Simulation summary

r2SCANh run on Ge16IrO48Sn6Ta in #1 finished: theoretical fundamental gap including spin–orbit effects = 1.74 eV, theoretical density = 5.30 g/cm3, formation energy ΔE_cp relative to the most competing phases = 91 meV/atom
r2SCAN, harmonic run on Al3C3Y in #194 finished: min ω_opt(Γ) (r2SCAN, < 0 if imaginary) = 31 cm-1, ω_max(Γ) (r2SCAN, no LO-TO splitting) = 852 cm-1, ω_min at cell-doubling q-points (r2SCAN, negative if imaginary) = -101 cm-1, frequency of the leading phonon instability in r²SCAN (negative, 0 if no mode is unstable) = -101 cm-1, highest lattice vibrational frequency from the r2SCAN meta-GGA = 861 cm-1
HSE06 run on MgBeS2 in I-42d finished: theoretical min. direct gap = 4.18 eV
HSE06 run on CGe11Mn11NaO36 in #1 (remark: the magnetic order is undecided) finished: largest atomic magnetic moment = 4.27 μ_B, volume magnetization μ_0M = 0.07 T, energy by which FM order is favored over the best competing order = -20 meV per magnetic atom
G₀W₀@r2SCAN (with r2SCAN's spin-orbit coupling added) run on Ca2MgSe2Te in #71 finished: theoretical direct QP gap (G₀W₀+SOC) = 3.27 eV, theoretical difference between the direct and fundamental band gaps (G0W0+SOC) = 0.00 eV
HSEsol run on Cu7ScAl6O14 in R-3 finished: net magnetization = 0.0 μ_B/atom
r2SCAN+rVV10 run on Co2GeSe in #31 finished: net magnetization = 0.0 μ_B/atom
r2SCAN run on HfO6Pb2 in #136 finished: net magnetization = 0.0 μ_B/atom
HSE06 run on BeCsNbSe4 in #82 finished: theoretical E_gap = 2.4 eV
HSE06, as a correction to r2SCAN+rVV10 run on LiCd2InS4 in P2/m, (001) surface, atoms: as cut finished: IP (HSE06) = 6.80 eV, E_vac − E_C (HSE06) = 4.42 eV
HSE06+D3 run on MgGeP2 in I-42d finished: E_form = -0.4 eV/atom
HSEsol run on MgZnTeSe in R3m finished: theoretical E_gap = 2.5 eV
r2SCAN run on CO2Sc2Ta in #194, (10-12)-oriented surface finished: electron work function = 3.1 eV
r2SCAN run on Nb5Ge4 in P63/mcm, elements: metals finished: lowest antisite pair formation energy = 2.71 eV
r2SCAN+rVV10 run on Ga2SeS in P63mc finished: E_form = -0.7 eV/atom
r2SCAN+rVV10 run on SbO(AsO4) in P212121 finished: m*_DOS,e = 0.43 m0, m*_DOS,h = 12.57 m0, minimum energy separation to the next conduction band for states near the CBM = 1.69 eV, lightest principal electron mass = 0.40 m0, effective electron mass m_n* in the direction of largest mass = 0.48 m0, splitting between the spin-up and spin-down conduction band minima = 0.00 eV
r2SCAN+rVV10 run on Cd3ZnTe4 in P-43m finished: net magnetization = 0.0 μ_B/atom
r2SCAN run on LaNiIr in Imma, (001) surface, no spin finished: electron work function = 3.1 eV
r2SCAN run on InKSe2 in #140 finished: mean atomic volume = 29 Å3/atom; vs experimental value: InKSe2 (C2/c): volume 31.17 Å³/atom (diffraction)
r2SCAN run on As2K2Ti in #72 finished: net magnetization = 0.0 μ_B/atom
r2SCAN run on Al4Y in #74 finished: bulk elastic modulus = 81 GPa
HSE06 run on GeK4O6Sn3 in #146 finished: theoretical E_gap = 1.6 eV
r2SCAN run on GeMg13Se7Te7 in #146, (21-31)-oriented surface finished: surface energy σ = 0.5 J m⁻²
r2SCAN run on Ge2Ir in #225 finished: mean atomic volume = 17 Å3/atom